1. SnIn (space group Pm-3m, cubic), zinc dopant on an indium site, 1 in every 16 substituted: DFT (r2SCAN) (remark: doubtful) substitution energy 0.21 eV
2. Sb2Se3 (diantimony triselenide) (space group Pnma, orthorhombic), atomically thin sheet, 1-layer slab: HSE06@PBE ionization potential 5.45 eV [measured: Sb2Se3 (orthorhombic, Pbnm setting, Pnma): ionisation energy 5.13 eV ((100) face, XPS valence band edge and secondary electron cut-off)]
3. hexagonal Na3Sb (space group P63/mmc), (0001) surface, 9.5 Å film: PBE+D3 calculated band gap 0.72 eV [measured: Na3Sb (hexagonal, P63/mmc): band gap 1.1 eV (n-type photocathode)]
4. NbW3S7Se (space group P3m1, trigonal): rev-vdW-DF2 density of states within about 0.4 eV of the Fermi level 0.212 states/eV per atom
5. hexagonal yttrium sesquioxide (space group P-3m1, trigonal): DFT-PBE calculated widest gap near the Fermi level 4.166 eV, calculated gap between filled and empty levels 4.166 eV [measured: Y2O3 (Ia-3): band gap 5.6 eV (approximate)]
6. SnPbTe2(110) surface (space group P4/mmm, tetragonal), 12.7 Å thick: DFT (r2SCAN) ionization potential 4.32 eV
7. zinc-blende CdTe (space group F-43m), (110) surface, 9.3 Å film: PW91 (remark: doubtful: it includes the strain energy of another functional's geometry) surface energy 0.19 J/m2
8. MoSnCdO6(11-20) surface (space group P312, trigonal), 10.7 Å thick: HSE06@PBE ionization potential 8.74 eV
9. Al4Sr(100) surface (space group I4/mmm, tetragonal), 8.9 Å thick: RPBE work function 3.64 eV [measured: Al4Sr (body-centred tetragonal, I4/mmm): work function 3.05 eV (film, (001) face, UPS secondary electron cutoff)]
10. orthorhombic ZnGeN2 (space group Pna21), (100) surface, 8.2 Å film: DFT-PBEsol ionization potential 5.58 eV
11. Ni9Al2Ge (space group P-3m1), (0001) surface, 6.1 Å film: SevenNet-l3i5 (machine-learned potential) surface energy 1.94 J/m2
12. GeWO5 (space group Pmma, orthorhombic): DFT-PBEsol (remark: doubtful: the gap is so narrow that the bands may be inverted) hole mass (harmonic mean over directions) 2.432 m_e